crystal, symmetry, case, functional, remark, result, experiment
WC-type NbN, P-6m2, +1.2% biaxial strain in the (10-10) plane, PBE, -, N(E) within ~0.2 eV of EF 0.105 states/eV per atom, -
Ba2RuSnO6, Fm-3m, -, PBEsol, -, N(E) within ~0.2 eV of EF 0.455 states/eV per atom; spin polarization ratio near the Fermi energy -88.58 %; maximum site-projected spin moment 1.443 μ_B, -
MnFePt3Ni3, P-4m2, with the lattice vectors of MnFeCo3Ni3, r2SCAN+rVV10, -, N(E) within ~0.2 eV of EF 0.497 states/eV per atom; spin polarization ratio near the Fermi energy -21.33 %; maximum site-projected spin moment 3.392 μ_B, -
TiTaSe2Te2, Pm, -, optB88-vdW, doubtful: it relaxed to a cell whose proportions differ from the given one's by over 8%, N(E) within ~0.2 eV of EF 0.567 states/eV per atom, -
rock-salt LaS, Fm-3m, -, WC, -, N(E) within ~0.2 eV of EF 0.554 states/eV per atom; average Fermi velocity 7.135 10⁵ m/s; Voigt–Reuss–Hill shear modulus 42.74 GPa; aggregate Young's modulus Y (VRH) 110.8 GPa; C11 221.0 GPa; C12 25.36 GPa, -
PtCu5, P-3m1, -, PBEsol, -, N(E) within ~0.2 eV of EF 0.327 states/eV per atom, -
TiTaO4, P-4m2, -, LAK, -, N(E) within ~0.2 eV of EF 0.312 states/eV per atom; spin polarization ratio near the Fermi energy 81.98 %; maximum site-projected spin moment 0.829 μ_B, -
Ni2In-type MnPtGa, -, -, LDA, -, N(E) within ~0.2 eV of EF 0.663 states/eV per atom; spin polarization ratio near the Fermi energy -33.95 %; maximum site-projected spin moment 3.360 μ_B, -
Mo2TaN3, P-3m1, P = 1.5 GPa, rSCAN, -, N(E) within ~0.2 eV of EF 0.540 states/eV per atom, -
Fe2Co3MnNi2, Pmmm, -, PBEsol, doubtful, N(E) within ~0.2 eV of EF 0.915 states/eV per atom; spin polarization ratio near the Fermi energy -24.44 %, -
Nb2CoCuSn2, P3m1, +3% uniaxial strain along [1-100], RPBE, -, N(E) within ~0.2 eV of EF 0.817 states/eV per atom, -
TiNbCN, P4/mmm, -, PBEsol, -, N(E) within ~0.2 eV of EF 0.375 states/eV per atom; average Fermi velocity 7.278 10⁵ m/s; Voigt–Reuss–Hill shear modulus 210.1 GPa; aggregate Young's modulus Y (VRH) 513.4 GPa; C11 581.2 GPa; C12 220.8 GPa, "TiNbCN (alloy, Fm-3m): Young's modulus = 460 GPa (sound velocity)"